Q: What does AM05 give for rock salt MgTe?
A: The orientationally averaged effective hole mass (harmonic average) is 0.436 m_0.

Task: estimate the HSE06@PBE result for ordered Mg₀.₂₅Zn₀.₇₅S (P3m1).
Answer: calculated bandgap 3.56 eV
When Mg0.25Zn0.75S (alloy, P63mc) is measured, the band gap is 3.95 eV (film, 300 K, optical transmission).

Q: What does PBEsol give for orthorhombic MgGeN₂ (Pna2₁) (remark: without LO-TO splitting)?
A: The top zone-centre optical mode is 772 cm⁻¹.

Task: estimate the PET-OMAD-S+D3(BJ) (machine-learned potential) result for InGaSSe (P-6m2) (+0.75% biaxial strain in the (0001) plane).
Answer: average volume per atom 23.9 Å³ per atom

Task: estimate the rSCAN result for ordered Ga₀.₅Al₀.₅Sb (P-4m2) (remark: doubtful: it includes the strain energy of another functional's geometry).
Answer: E − E(Cm) -7.58 meV per atom

Task: estimate the SevenNet-0 (machine-learned potential) result for ordered SrHf₀.₅Ti₀.₅O₃ (P4/mbm).
Answer: highest zone-center phonon frequency of the computed cell 798.8 cm⁻¹ and energy relative to the I4/m ordering -2.293 meV per atom

Task: estimate the PBE result for a sheet of InTe (remark: without LO-TO splitting).
Answer: top zone-centre optical mode 195 cm⁻¹

Q: What does PET-MAD-S 1.6 (machine-learned potential) give for AuCu₃Sn₄ (P-3m1) (+2.4% [11-20]/[1-100] shear strain)?
A: The elastic strain energy is 0.631 meV per atom and the shear component of the stress tensor is 0.425 GPa.

Q: What does PBE give for FeMnPdNi (Pmmm) (+2% strain along [010], no Poisson relaxation)?
A: The density of states within about 0.2 eV of the Fermi energy is 1.041 states/eV per atom, the average band velocity magnitude at EF is 3.051 10⁵ m/s, the spin polarisation near the Fermi level is -61.29 %, the maximum local spin moment is 3.560 Bohr magnetons, the elastic strain energy is 2.543 meV per atom and the uniaxial normal stress (compression negative) is 3.275 GPa.

Q: What does PET-OMat-S (machine-learned potential) give for TaMnRhAl (F-43m)?
A: The ΔEf is -0.57 eV/atom.

Task: estimate the PBEsol result for In6AlAs5Sb2 (Cm) (+1% uniaxial strain along [010]).
Answer: elastic strain energy 0.616 meV per atom and uniaxial normal stress (compression negative) 0.684 GPa

Task: estimate the RPBE result for MnRuO₃ (R3c) (remark: doubtful).
Answer: magnetic moment 0.60 μB/atom

Task: estimate the LDA (VWN) result for Cd₂Bi₂Se₅ (P-3m1).
Answer: calculated lowest direct bandgap 0.201 eV

Task: estimate the PBEsol result for ordered InP₀.₁₂₅As₀.₈₇₅ (I-42m) ((110) in-plane biaxial strain of +1.5%).
Answer: elastic strain energy 3.816 meV per atom and avg. in-plane stress (+ = tension) 1.574 GPa

Task: estimate the Stillinger-Weber (force field) result for ZnS (P3m1) ((0001) in-plane biaxial strain of +1.2%).
Answer: elastic strain energy 1.642 meV per atom and avg. in-plane stress (+ = tension) 1.099 GPa

Q: What does r²SCAN give for a free-standing 2D crystal of ZrSn₂PtSe₈?
A: The electron affinity χ is 5.46 eV.